SevenNet-0 (machine-learned potential) run on Al8Te3Se2S3 [P4mm] (remark: doubtful: it relaxed to a cell whose proportions differ from the given one's by over 8%) finished: formation enthalpy = -0.19 eV atom⁻¹
PET-OMat-S (machine-learned potential) run on RbLiCuBr4 [I-4m2, No. 119] finished: formation enthalpy = -1.07 eV atom⁻¹
r2SCAN meta-GGA run on Ga2B3P5 [Imm2, No. 44], +1.2% uniaxial strain along [001] finished: mh* (harmonic average over directions) = 0.274 m0
rev-vdW-DF2 run on Ti3SSe5 [P3m1, No. 156] finished: volume per atom = 21.0 Å³/atom
DFT (PBE) run on hcp nickel [P63/mmc, No. 194] finished: net magnetic moment μ = 0.65 μB/atom [expt.: Ni (Fm-3m): saturation moment per atom = 0.6 μB (bulk)]
DFT (PBEsol) run on ScInN2 [P3m1], +1.5% biaxial strain in the (0001) plane, other dimensions held finished: static k value = 13.8
PET-OMat-S (machine-learned potential) run on ordered Ta0.25Nb0.75As0.5P0.5 [Cm, No. 8], -2.4% uniaxial strain along [010] (remark: without LO-TO splitting) finished: ω_max(Γ) = 393 cm-1
EAM (force field) run on Fe2CoPtNi4 [Pmm2], +4.5% uniaxial strain along [010] finished: volume per atom = 11.5 Å³/atom
DFT (PBEsol) run on NiSi (nickel monosilicide) [Pmmn, No. 59], +1.2% biaxial strain in the (010) plane finished: volume per atom = 11.4 Å³/atom [expt.: unstrained NiSi (Pnma): volume = 12.10 Å³/atom (diffraction)]
GW (G₀W₀@PBE) run on cubic LaAlO3 [Pm-3m], +1.6% biaxial strain in the (001) plane, other dimensions held finished: calculated band-gap energy = 4.60 eV [expt.: unstrained LaAlO3 (amorphous): band gap = 5.6 eV]
DFT (PBEsol) run on Pb3C2Ge [P3m1, No. 156] finished: volumetric mass density = 8.874 g/cm^3, mean NN distance = 2.363 Å, cell length a = 3.909 Å, c = 10.16 Å, d_avg (Pb site to first-shell neighbours) = 2.343 Å
HSE06 hybrid DFT run on CrNbO4 (chromium orthoniobate) [Cmmm, No. 65], spins ferromagnetic finished: net magnetic moment μ = 0.50 μB/atom
PBE+U run on Ba4EuAl2Si7 [C2/m, No. 12] finished: net magnetic moment μ = 0.51 μB/atom
DFT (PBEsol) run on MoCSi [I4mm], +1.6% biaxial strain in the (001) plane finished: lowest zone-center optical phonon frequency (negative if imaginary) = 149.4 cm-1
DFT (PBE) run on NbWS4, sheet finished: electronic density of states near the Fermi level (within about 0.2 eV) = 0.453 states/eV per atom
DFT (PBE) run on CuCo3 [P4/mmm, No. 123] finished: electronic density of states near the Fermi level (within about 0.2 eV) = 1.072 states/eV per atom, average band velocity magnitude at EF = 2.909 10⁵ m/s, near-EF spin polarization = -71.52 %, max. atomic spin moment ms = 1.701 μB